1. BaEuSi$_{4}$ (space group I$\bar{4}$m2): r2SCAN average volume per atom 23.3 Å³/atom
2. Lu$_{7}$Pt$_{2}$Sb$_{2}$ (space group Imm2): PBE average volume per atom 25.8 Å³/atom
3. lead(II) metavanadate (space group C2/m): HSE06 theoretical E$_{gap}$ 3.05 eV; vs experimental value: PbV2O6 (Pnma): band gap 2.6 eV
4. TlBa$_{2}$UO$_{6}$ (space group Fm$\bar{3}$m): r²SCAN+U density 8.15 g cm⁻³
5. Bi$_{2}$TeO$_{6}$ (space group P2$_{1}$/c): PBE average volume per atom 13.9 Å³/atom
6. K$_{4}$PdSn$_{4}$ (space group P4$_{2}$/nmc): PBE magnetic moment per atom 0.00 μB per atom
7. caustic soda (space group Cmcm): r2SCAN density 2.34 g cm⁻³, cohesive energy (E$_{coh}$) 3.52 eV/atom; vs experimental value: density 2.03 g/cm³, cohesive energy 999.75 kJ/mol (enthalpy of atomisation at 298.15 K)
8. NaCaIrH$_{6}$ (space group F$\bar{4}$3m): r2SCAN magnetic moment per atom 0.00 μB per atom
9. RbCoO2 (space group Ama2), transition: Néel: r²SCAN linear response, mean field linear-response MFA antiferromagnetic transition temperature T_N 836 K
10. La$_{5}$CoGe$_{3}$ (space group P6$_{3}$/mcm): r2SCAN formation energy per atom -0.62 eV/atom
11. Li$_{2}$Fe$_{3}$TeO$_{8}$ (space group C2/m): r²SCAN+U site magnetic moment (max.) 3.95 Bohr magnetons, J$_{s}$ 0.00 T, energy by which FM order is favored over the best competing order -13 meV per magnetic atom
12. YNiAs (space group P4/nmm): PBE average volume per atom 18.0 Å³/atom
13. TiTa$_{2}$V$_{3}$ (space group R$\bar{3}$m): PBE average volume per atom 15.6 Å³/atom
14. Lu$_{6}$O$_{7}$S$_{2}$ (space group P$\bar{3}$m1): r2SCAN density 9.42 g cm⁻³, ΔE vs. competing phases 34 meV/atom, cohesive energy (E$_{coh}$) 7.01 eV/atom
15. CaF$_{2}$·5H$_{2}$O (space group P1): an optimally tuned hybrid (PBE-based) theoretical E$_{g}$^dir − E$_{g}$ (optimally tuned hybrid) 0.18 eV, tuned SR EXX fraction 42.9 %, Wannier spread Ω of the orbital used for tuning 1.24 Å²
16. Cs$_{2}$AgAlC$_{6}$ (space group Amm2): evGW0 from PBE lowest direct quasiparticle bandgap at the evGW₀ level 5.49 eV